PBEsol gives a two-dimensional crystal of ordered Hf0.5Zr0.5S2 a unit-cell parameter a of 3.614 Å, a b lattice parameter of 6.261 Å, an average nearest-neighbor distance ⟨dNN⟩ of 2.535 Å, a z_max − z_min of the atomic positions of 2.900 Å and an average distance d_avg from Zr to the 6 nearest atoms of 2.548 Å.

PBEsol gives PtPb4 in Ccce a unit-cell parameter a of 6.691 Å, a b lattice parameter of 12.07 Å, a length of lattice vector c of 6.682 Å, a crystallographic density Dx of 12.60 g/cm^3, an average nearest-neighbor distance ⟨dNN⟩ of 2.873 Å and a shortest interatomic distance d_min of 2.873 Å.

PBE gives ordered SnGe1.5Si0.5N4 in Pm, no. 6 a unit-cell parameter a of 8.214 Å, a b lattice parameter of 3.189 Å and a length of lattice vector c of 8.269 Å.

r2SCAN gives substitutional La on the Mg site (La_Mg) in ordered Mg0.4Zn0.6O in R-3m, no. 166 (1 of 8 replaced) a unit-cell parameter a of 3.082 Å, a length of lattice vector c of 37.21 Å, an average distance from the dopant site to its 6 nearest neighbors of 2.313 Å and a change in cell volume per atom of 6.833 %.

r2SCAN predicts that Ge2Si5C in I-4, no. 82 has a unit-cell parameter a of 5.224 Å and a length of lattice vector c of 10.32 Å.

PBEsol gives Si3GeSn2 in Imm2, no. 44 a unit-cell parameter a of 4.084 Å, a b lattice parameter of 4.140 Å, a length of lattice vector c of 17.62 Å, a crystallographic density Dx of 4.394 g/cm^3, an average nearest-neighbor distance ⟨dNN⟩ of 2.473 Å and a smallest separation between two non-hydrogen atoms of 2.406 Å.

PBEsol gives ordered In0.2Al0.8N in R3m, no. 160 a unit-cell parameter a of 3.173 Å and a length of lattice vector c of 39.28 Å.

PBE predicts that HfTaNbC3 (hafnium tantalum niobium carbide) in P3m1, no. 156 has a unit-cell parameter a of 3.208 Å and a length of lattice vector c of 7.841 Å.

PBE gives SrAg4PbO4 (strontium silver lead oxide) in C2, no. 5 a unit-cell parameter a of 8.927 Å, a b lattice parameter of 8.990 Å and a length of lattice vector c of 6.412 Å.

PBE predicts that ordered Hf0.5Ti0.5N in Pmmn, no. 59 has a unit-cell parameter a of 3.125 Å, a b lattice parameter of 4.414 Å, a length of lattice vector c of 6.227 Å, a crystallographic density Dx of 9.834 g/cm^3, an average nearest-neighbor distance ⟨dNN⟩ of 2.170 Å and a shortest interatomic distance d_min of 2.140 Å.

PBE predicts that substitutional Bi on the Sn site (Bi_Sn) in SnSi2Ge3 in P3m1, no. 156 (1 of 4 replaced) has a unit-cell parameter a of 4.114 Å, a length of lattice vector c of 10.17 Å, an average distance from the dopant site to its 4 nearest neighbors of 2.743 Å and a change in cell volume per atom of 1.579 %.

PBEsol predicts that substitutional Zr on the La site (Zr_La) in D03 Mg3La (1 of 8 replaced) has a unit-cell parameter a of 7.373 Å, an average distance from the dopant site to its 8 nearest neighbors of 3.051 Å and a change in cell volume per atom of -2.129 %.

r2SCAN predicts that InAlO3 (indium aluminum oxide) in P63/mmc, no. 194 has a unit-cell parameter a of 3.253 Å and a length of lattice vector c of 11.88 Å.

LDA gives orthorhombic PtSi a unit-cell parameter a of 5.570 Å, a b lattice parameter of 3.599 Å and a length of lattice vector c of 5.891 Å. Measurements on PtSi (Pnma) find a = 5.577 Å (diffraction, on the paper's own axes).

r2SCAN gives cubic antiperovskite Ca3PbO a unit-cell parameter a of 4.846 Å. Experiment gives it a = 4.847 Å (antiperovskite).

PBE gives substitutional Cd on the Mn site (Cd_Mn) (site 1 of 2) in BiMn2SbO6 in R3, no. 146 (1 of 6 replaced) a unit-cell parameter a of 5.654 Å, a length of lattice vector c of 14.25 Å, an average distance from the dopant site to its 6 nearest neighbors of 2.293 Å and a change in cell volume per atom of 3.101 %.